Simulation summary

Q: What does r2SCAN+rVV10 give for hexagonal HfTiN2 (P-6m2, No. 187)?
A: The magnetic moment is 0.17 μB/atom.

Q: What does rSCAN give for rhombohedral Cr2AlVSe6 (R3, No. 146) (on the lattice of Cr2AlNbSe6)?
A: The magnetic moment is 0.80 μB/atom.

Q: What does DFT-PBEsol give for tetragonal Mn2GaAlGe2 (P4mm, No. 99) (-2.4% biaxial strain in the (110) plane, other dimensions held)?
A: The magnetic moment is 0.54 μB/atom.

Task: estimate the DFT-PBEsol result for D88 V5Si3 (remark: doubtful).
Answer: magnetic moment 0.04 μB/atom

Task: estimate the DFT-PBE result for cubic TmYAg2 (Fm-3m, No. 225) (-1.5% biaxial strain in the (111) plane).
Answer: magnetic moment 0.33 μB/atom

Task: estimate the DFT (r2SCAN) result for trigonal NaLiNi4O6 (P-3m1, No. 164).
Answer: magnetic moment 0.50 μB/atom

Q: What does DFT-PBE give for hexagonal BaPbMn2O6 (P-6m2, No. 187)?
A: The magnetic moment is 0.60 μB/atom.

Task: estimate the DFT (r2SCAN) result for orthorhombic Fe2PtPd (Pmmm, No. 47).
Answer: magnetic moment 1.74 μB/atom

Task: estimate the DFT-PBE result for orthorhombic AuVMoC2 (Pnnm, No. 58).
Answer: magnetic moment 0.02 μB/atom

Task: estimate the DFT (r2SCAN) result for tetragonal MnFe3 (P4/mmm, No. 123) (remark: doubtful: the cell isn't fully relaxed).
Answer: magnetic moment 2.73 μB/atom

Task: estimate the PBE+U result for monoclinic Sb2Ti2V2O11 (C2/m, No. 12).
Answer: magnetic moment 0.12 μB/atom

Task: estimate the DFT (LDA) result for trigonal MnHgS2 (P3m1, No. 156) (on the lattice of CdHgS2).
Answer: magnetic moment 1.25 μB/atom

Task: estimate the DFT-PBE result for antifluorite K2ReBr6 (+1.2% biaxial strain in the (001) plane) (remark: not the ground state).
Answer: magnetic moment 0.33 μB/atom

Task: estimate the DFT-PBE result for cubic MgCr4O8 (F-43m, No. 216) (-0.5% biaxial strain in the (001) plane).
Answer: magnetic moment 0.77 μB/atom

Q: What does revPBE give for β-FeB (spins alternating (010) planes)?
A: The magnetic moment is 0.00 μB/atom.
When FeB (Pnma) is measured, the saturation moment per atom is 0.56 μB (extrapolated to 0 K).

Q: What does rev-vdW-DF2 give for trigonal CrSeTe (P3m1, No. 156) (+2.25% shear strain between [0001] and [11-20])?
A: The magnetic moment is 0.78 μB/atom.

Q: What does DFT-PBE give for orthorhombic AlCoPtNi (Pmmm, No. 47) (-2% uniaxial strain along [001])?
A: The magnetic moment is 0.43 μB/atom.

Q: What does DFT-PBE give for Nb4CrGe (P4/mcc)?
A: The magnetic moment is 0.00 μB/atom.

Q: What does DFT (LDA) give for cubic Pd3Fe (Pm-3m, No. 221) (on the lattice of Co3Fe)?
A: The magnetic moment is 0.92 μB/atom.
In the lab, unstrained Pd3Fe (Cu3Au type, Pm-3m) shows a saturation moment per atom of 1.1 μB (polycrystal, atomically ordered, extrapolated to 0 K, magnetisation).

Task: estimate the DFT (r2SCAN) result for ilmenite NiTiO3 (R-3).
Answer: magnetic moment 0.00 μB/atom
In the lab, it shows a saturation moment per atom of 0.446 μB (in a saturating field, 1.5 K, pulsed-field magnetisation).

Q: What does DFT-PBEsol give for an ultrathin sheet of NiCl2 (-1.2% biaxial strain in its plane)?
A: The magnetic moment is 0.67 μB/atom.

Q: What does DFT (LDA) give for Re4Se5Te3 (P3m1) (on the lattice of W4Se5Te3) (remark: doubtful)?
A: The magnetic moment is 0.01 μB/atom.

Q: What does DFT (LDA) give for orthorhombic CoFe (Cmmm, No. 65)?
A: The magnetic moment is 2.06 μB/atom.
Experiment gives CoFe (ordered CsCl type, Pm-3m) a saturation moment per atom of 2.5 μB (298 K, atomically ordered, approximate value).

Q: What does DFT-PBEsol give for cubic LaFeO3?
A: The magnetic moment is 0.65 μB/atom.
In the lab, LaFeO3 (orthorhombic perovskite, Pnma) shows a saturation moment per atom of 0.0088 μB (single crystal, in a saturating field, weak ferromagnetic moment of canted antiferromagnet, bulk).

Q: What does DFT-PBE give for hcp Ni?
A: The magnetic moment is 0.64 μB/atom.
When Ni (fcc, Fm-3m) is measured, the saturation moment per atom is 0.61 μB.

Task: estimate the DFT-PBEsol result for ilmenite-type MnGeO3 (R-3) (+2.4% biaxial strain in the (0001) plane, other dimensions held).
Answer: magnetic moment 0.00 μB/atom

Q: What does DFT-PBE give for rhombohedral MgCoTi2O6 (R3, No. 146)?
A: The magnetic moment is 0.30 μB/atom.

Task: estimate the DFT (LDA) result for FeNi (R-3m).
Answer: magnetic moment 1.61 μB/atom
In experiments on Fe0.5Ni0.5 (alloy, Fm-3m), the saturation moment per atom is 1.56 μB (single crystal, 300 K, disordered, volume magnetization).

Task: estimate the DFT-PBEsol result for monoclinic CaFeSi2O6 (C2/c, No. 15) (spins ferromagnetic).
Answer: magnetic moment 0.40 μB/atom

Q: What does SCAN give for tetragonal ScVZn2 (P4/mmm, No. 123) (spins ferromagnetic)?
A: The magnetic moment is 0.55 μB/atom.

Q: What does DFT-PBEsol give for triclinic CrPt2CoO4 (P-1, No. 2)?
A: The magnetic moment is 0.00 μB/atom.

Task: estimate the DFT (LDA) result for rhombohedral RuCoNi2 (R3m, No. 160).
Answer: magnetic moment 0.46 μB/atom